cerium hexaboride [No. 221] / r²SCAN+rVV10 / a-axis length 4.120 Å; vs expt.: a = 4.13 Å (D2_1 (CaB6 type))
BaV₂O₅(SeO₃) [No. 62] / vdW-DF2 / ΔEf -2.41 eV per atom
Fe2BP3O12 [P63/m] / rev-vdW-DF2 / ΔEf -2.05 eV per atom
pyrochlore Sn₂Ta₂O₇ / r²SCAN+rVV10, corrected for spin-orbit coupling / ΔEf -2.41 eV per atom
monoclinic tungsten dioxide [No. 14] / PBE+U / spin magnetic moment of W 1.04 μ_B
H-phase Ti₂AlC / MS2 / bulk modulus K 148 GPa; vs expt.: bulk modulus 144 GPa (polycrystal, ultrasonic speeds of sound)
LaPdBi [F-43m] / HSEsol / theoretical smallest direct gap 1.07 eV
platinum diselenide [No. 164] / PBE (remark: it relaxed far from the starting structure) / a-axis length 3.752 Å / unit-cell parameter c 6.528 Å; vs expt.: a = 3.73, c = 5.07 Å (CdI2 type, X-ray diffraction)
marcasite-type ruthenium diantimonide [No. 58], structure from r2SCAN relaxation / DD-r²SCANH (remark: without spin–orbit coupling, which may invert its bands) / theoretical E_gap 0.34 eV; vs expt.: band gap 0.29 eV (orthorhombic marcasite-type, single crystal, electrical resistivity)
AlB2-type titanium diboride [No. 191] / r²SCAN0 / shear modulus (isotropic average) 285 GPa / aggregate Young's modulus 638 GPa / Poisson coefficient ν in the isotropic approximation 0.120 / stiffness matrix element C11 716 GPa / stiffness matrix element C12 79.1 GPa / stiffness matrix element C13 111 GPa; vs expt.: shear modulus 255 GPa (polycrystal, 293 K, evaluated trend of published measurements), Young's modulus 570 GPa (ceramic, commercial tile, manufacturer's static value), Poisson's ratio 0.11 (ceramic, hot pressed), C11 690 GPa (single crystal), C12 49 GPa (by resonant ultrasound spectroscopy, on a single crystal), C13 95.25 GPa (single crystal, 300 K)
delta-yttrium sulfide / HSE06+D3 / theoretical smallest direct gap 2.27 eV; vs expt.: band gap 2.58 eV (monoclinic)
alpha-TiPt / r²SCAN0 / mean atomic volume 15.2 Å³/atom; vs expt.: TiPt (Pm-3m): volume 16.26 Å³/atom (diffraction)
niobium nitride [No. 225] / PBEsol / mean atomic volume 10.5 Å³/atom; vs expt.: volume 10.57 Å³/atom (diffraction)
chalcopyrite CdSnAs2 [I-42d] / rev-vdW-DF2 / mean atomic volume 28.8 Å³/atom
orthorhombic BaI2 [Pnma] / optB86b-vdW / ΔEf -1.88 eV per atom; vs expt.: formation enthalpy -602 kJ/mol (298 K)
KV₂O₄(IO₃)₃ [No. 46] / revPBE / a-axis length 13.899 Å / cell parameter along the b axis 11.436 Å / unit-cell parameter c 8.751 Å; vs expt.: a = 14.136, b = 10.201, c = 8.064 Å (293 K, diffraction, on the paper's own axes)